Simulation summary

We ran PBEsol on Ag4In in C2/m and found that its calculated Eg is 0.00 eV.
We ran r2SCAN on SbRh3 in Pm-3m (+1.2% (001) biaxial strain) and found that its mass per unit volume is 11.67 g/cm³, its mean nearest-neighbour (NN) spacing is 2.777 Å, its distance from antimony to the closest atom in its first coordination shell is 2.777 Å, its longest Sb–neighbour distance in the first coordination sphere is 2.809 Å and its relative change in the (001) interplanar spacing is -1.128 %.
When ScCu4Zn in F-43m is calculated with HSE06, the average DOS within approximately ±0.2 eV of the Fermi level is 0.382 states/eV per atom.
When LuTiGe4 in Amm2 is calculated with PET-OMAD-S (machine-learned potential), the lowest zone-center optical phonon frequency (negative if imaginary) is 81.70 1/cm.
When Cs2Na2HfTe4 in C222 is calculated with rev-vdW-DF2, the formation energy is -0.99 eV atom⁻¹.
When Ba2LaTaO6 in I4/m is calculated with r2SCAN, the lowest zone-center optical phonon frequency (negative if imaginary) is -43.82 1/cm.
When YScIn2N4 in I-4m2 (+4.5% (001) biaxial strain) is calculated with B1WC, the calculated direct band gap is 2.425 eV.
When InAlN2 in P3m1 is calculated with HSE06, the atomic volume is 12.9 Å³/atom.
When Sr2Zn2Sb2O in P63/mmc is calculated with r2SCAN, the formation energy is -1.31 eV atom⁻¹.
We ran HSE06 on Sc2Al2AsS3 in Imm2 and found that its atomic volume is 18.4 Å³/atom.
We ran PET-OMat-S (machine-learned potential) on Hg2PbGeP4 in I-4 and found that its Hill-averaged shear modulus GH is 26.25 GPa, its VRH Young's modulus is 68.05 GPa, its elastic modulus C11 is 78.32 GPa, its elastic modulus C12 is 44.34 GPa, its elastic modulus C13 is 44.96 GPa and its elastic modulus C33 is 76.22 GPa.
When CoNi3 in P4/mmm is calculated with PBEsol, the atomic volume is 10.4 Å³/atom.
When NiPt in R-3m (+0.75% (10-10) biaxial strain) is calculated with PBEsol, the average DOS within approximately ±0.2 eV of the Fermi level is 1.488 states/eV per atom, the mean carrier speed at the Fermi energy is 3.323 10⁵ m/s, the degree of spin polarisation around EF is -64.82 %, the largest single-site spin moment (m_max) is 0.772 μ_B, the energy difference ΔE with respect to the unstrained lattice is 1.911 meV atom⁻¹ and the average in-plane stress (tensile positive) is 3.043 GPa. Experiment gives unstrained Ni0.5Pt0.5 (alloy, Fm-3m) an ordered moment of 0.28 μB (for Ni, magnetic diffuse neutron scattering).
When MgGeO3 in R32 is calculated with HSE06, the formation energy is -2.19 eV atom⁻¹. Experimentally, MgGeO3 (phase not stated) has a formation enthalpy of -1208.3 kJ/mol (298 K).
When GeTiO4 in Cc (-2% biaxial strain in the (100) plane) is calculated with r2SCAN+D3(BJ)-ATM+SOC, the atomic volume is 18.3 Å³/atom.
We ran r2SCAN on Y3PdNiCuAl3 in P-6 and found that its atomic volume is 19.0 Å³/atom.
We ran PBEsol on Mg3Co2Ga in P4/mmm (remark: doubtful) and found that its c-axis length is 9.608 Å.
We ran SevenNet-0 (machine-learned potential) on La2Rh in R-3m and found that its formation energy is -0.57 eV atom⁻¹.
We ran r2SCAN+rVV10 on Zr2PbGeS6Se2 in Cm and found that its directionally averaged hole effective mass (harmonic mean) is 0.437 m0.
We ran r2SCAN on SrGe5Te6 in C2/m (remark: doubtful) and found that its directionally averaged hole effective mass (harmonic mean) is 0.103 m0.
We ran PBEsol on NaInSi in P4/nmm and found that its bulk modulus K is 35 GPa.
When PbSc2SnO6 in R3 is calculated with MACE-MPA-0 (machine-learned potential), the formation energy is -2.56 eV atom⁻¹.
When Na3HF2 in P-3m1 is calculated with PBEsol, the calculated Eg is 3.29 eV.
We ran PBEsol on AgTaO3 in Pm-3m and found that its low-frequency dielectric constant is 625.5. Experiment gives AgTaO3 (R3c) a static permittivity of 150 (powder, dielectric measurement at 1 MHz).
We ran rVV10 on W3Te2S4 in P1 and found that its bulk modulus K is 49 GPa.
We ran optB86b-vdW on Ag2BC2 in I4/mmm and found that its formation energy is 1.17 eV atom⁻¹.
When lead monotelluride (PbTe) in P63/mmc is calculated with GFN1-xTB (tight binding), the lowest zone-center optical phonon frequency (negative if imaginary) is 58.17 1/cm.
We ran r2SCAN on In2LuAlSe4S2 in P1 and found that its mass per unit volume is 5.720 g/cm³, its mean nearest-neighbour (NN) spacing is 2.539 Å, its a-axis lattice constant is 6.669 Å, its unit cell dimension b is 6.685 Å, its c-axis length is 7.101 Å and its average distance between S and its 4 nearest neighbours is 2.639 Å.
When ZnIr2Se4 in Fd-3m is calculated with PET-OMAD-S (machine-learned potential) (remark: without LO-TO splitting), the highest Γ-point phonon frequency is 249 1/cm.
When iron palladium (FePd) in I41/amd (+0.5% (001) biaxial strain) is calculated with HSE06, the lowest zone-center optical phonon frequency (negative if imaginary) is -245.0 1/cm.
We ran r2SCAN+SOC on Ta3W3N4 in P4mm and found that its formation energy is -0.74 eV atom⁻¹.
We ran r2SCAN on Li2ScBS4 in I-4 and found that its atomic volume is 19.1 Å³/atom.